In experiments on unstrained RhNb3 (Pm-3n), the volume is 16.73 Å³/atom (diffraction). With r²SCAN, we obtain for Cr3Si-type RhNb3 (+0.5% [110] uniaxial strain) a cell volume per atom of 17.1 Å^3/atom.

In experiments on AuZr2 (I4/mmm), the volume is 20.52 Å³/atom (diffraction). With PBEsol, we obtain for AuZr2 (space group C2/m) a cell volume per atom of 20.3 Å^3/atom.